Computed values

When a two-dimensional structure of Mo2V2Se3Te5 in Pm, No. 6 (1L) is calculated with PBE+D3(BJ), the near-Fermi-level density of states (DOS, window half-width ≈ 0.2 eV) is 0.498 states/eV per atom.
We ran DFT-PBE on a (110)-oriented surface of zinc-blende GaN in F-43m, No. 216 (6.4 Å slab) and found that its electron affinity χ is 4.26 eV. When GaN (wurtzite, P63mc) is measured, the electron affinity is 4.1 eV (298 K).
When a neutral selenium monovacancy (V(Se)) (site 2 of 2) in Pb4Se3Te in R-3m, No. 166 (32-atom supercell) is calculated with DFT-PBEsol (remark: doubtful), the total spin moment per cell is 0.208 μB and the largest local spin magnetic moment μ_spin is 0.013 μB.
We ran DFT-PBE on hexagonal FeGe in P6/mmm and found that its V/N is 14.5 Å3/atom. In experiments on FeGe (P213), the volume is 12.89 Å³/atom (diffraction).
We ran DFT-PBEsol on a sheet of SnPtSe2S2 and found that its alloy formation energy referenced to the corresponding SnPtS4 and SnPtSe4 sheets is 18.89 meV atom⁻¹.
When a neutral copper monovacancy (V(Cu)) in Na3CuO2 in Ibam, No. 72 (24-atom supercell) is calculated with DFT-PBEsol, the average outward displacement of the defect's nearest neighbors is 0.426 Å and the largest atomic shift in the host crystal is 0.426 Å.
When DyLaRu6B3C in P-6m2, No. 187 is calculated with DFT-PBE, the near-Fermi-level density of states (DOS, window half-width ≈ 0.4 eV) is 0.925 states/eV per atom, the spin polarisation of the electronic states near the Fermi level is -30.66 % and the largest local spin magnetic moment μ_spin is 4.668 μB.
When 2H-WSSe is calculated with GLLB-SC, the electron effective mass m* is 0.49 mₑ.
When phosphorus incorporated on the oxygen sublattice (P(O)) in stishovite (SiO2) in P4_2/mnm, No. 136 (substituted fraction x = 1/16) is calculated with DFT-PBEsol, the total spin moment per cell is 1 μB and the largest local spin magnetic moment μ_spin is 0.399 μB.
We ran TPSS on a neutral lanthanum self-interstitial (La(i)) in AuCu3-type LaSn3 (32-atom supercell) and found that its near-Fermi-level density of states (DOS, window half-width ≈ 0.4 eV) is 0.514 states/eV per atom.
We ran DFT-PBE on tin incorporated on the indium sublattice (Sn(In)) in InSb in I-4m2, No. 119 (biaxial ε∥ = +1% on (001), 12.5% Sn) and found that its calculated occupied-unoccupied gap is 0.000 eV.
When a two-dimensional structure of 3R-TaS2 (N = 3 layers) is calculated with PBE+rVV10L, the calculated band gap is 0.00 eV.
We ran r2SCAN+rVV10 on a (10-10)-oriented surface of AlN (13.5 Å slab) (remark: doubtful: it includes the strain energy of another functional's geometry) and found that its surface formation energy is 2.62 J/m^2.
We ran HSEsol on V substituting for Sn (site 1 of 2) in Sn3GeO8 in Cmmm (1 in 6) and found that its calculated widest gap in the density of states around EF is 3.037 eV, its calculated occupied-unoccupied gap is 3.037 eV, its total spin moment per cell is 1 μB and its largest local spin magnetic moment μ_spin is 1.003 μB.
When a (001)-oriented surface of lacunar spinel V4GaS8 in F-43m, No. 216 (9.6 Å slab) is calculated with WC, the workfunction is 5.26 eV.
When a two-dimensional structure of BiSbTe3 in P2_1/m, No. 11 (1L) is calculated with HSE06@PBE, the electron affinity χ is 4.03 eV.
When a neutral antimony antisite on the gallium site (Sb(Ga)) in GaSb in I-4m2, No. 119 (32-atom supercell) is calculated with DFT-r2SCAN, the average outward displacement of the defect's nearest neighbors is 0.118 Å and the largest atomic shift in the host crystal is 0.330 Å.
We ran DFT-PBEsol on a neutral osmium antisite on the selenium site (Os(Se)) in pyrite-type OsSe2 (24-atom cell, Os-rich growth conditions) and found that its ΔEf is 3.38 eV.
We ran DFT-PBE on zinc-blende SnGe (remark: doubtful) and found that its near-Fermi-level density of states (DOS, window half-width ≈ 0.2 eV) is 0.059 states/eV per atom.
When a (010)-oriented surface of SnSiO4 in Pc, No. 7 (10.7 Å slab) is calculated with HSE06@PBE, the ionization potential (IP) is 9.31 eV.
When sederholmite (NiSe) is calculated with SCAN, the near-Fermi-level density of states (DOS, window half-width ≈ 0.4 eV) is 0.664 states/eV per atom.
When a sheet of SnZnTe2 in R3m (1 layer) is calculated with DFT (LDA), the electron effective mass m* is 0.32 mₑ.
We ran PET-OMat-S (machine-learned potential) on WMoC2 in P-3m1 and found that its formation energy is 0.01 eV atom⁻¹.
When VNbO4 in Imm2, No. 44 is calculated with RPBE, the near-Fermi-level density of states (DOS, window half-width ≈ 0.2 eV) is 0.173 states/eV per atom, the spin polarisation of the electronic states near the Fermi level is 82.31 % and the largest local spin magnetic moment μ_spin is 1.582 μB.
When a (001)-oriented surface of MoSi2-type Au2Al (17.4 Å slab) is calculated with DFT-PBEsol, the workfunction is 4.96 eV.
We ran DFT-PBEsol on a (110)-oriented surface of TaRe2 in I4/mmm, No. 139 (8.9 Å slab) and found that its mean nearest-neighbour (NN) spacing is 2.619 Å, its geometric slab thickness excluding atomic radii is 6.898 Å and its min. internuclear distance is 2.583 Å.
We ran PBE+D3 on Al2AsPO8 in I-4, No. 82 and found that its V/N is 15.2 Å3/atom.
When a (0001)-oriented surface of C40 TaSi2 in P6_222, No. 180 (11.0 Å slab) is calculated with DFT-r2SCAN (remark: doubtful: it includes the strain energy of another functional's geometry), the surface formation energy is 2.51 J/m^2.
When a neutral arsenic antisite on the phosphorus site (As(P)) in CaFe2PAs in I4mm, No. 107 (25-atom simulation cell, with respect to the elemental phases) is calculated with DFT (LDA) (remark: doubtful: it includes the strain energy of another functional's geometry), the ΔEf is 0.89 eV.
When a (11-20)-oriented surface of GaAlAsSb in P3m1, No. 156 (8.4 Å slab) is calculated with HSEsol, the ionization potential (IP) is 5.45 eV.
When Pb2CGe in R3m, No. 160 is calculated with r2SCAN+SOC, the near-Fermi-level density of states (DOS, window half-width ≈ 0.2 eV) is 0.378 states/eV per atom and the average band velocity magnitude at EF is 8.358 10⁵ m/s.
When antimony incorporated on the tin sublattice (Sb(Sn)) (site 2 of 2) in MgZnSn2O6 in R3, No. 146 (substituted fraction x = 1/8) is calculated with RPBE (remark: doubtful: it includes the strain energy of another functional's geometry), the substitution energy is 1.68 eV.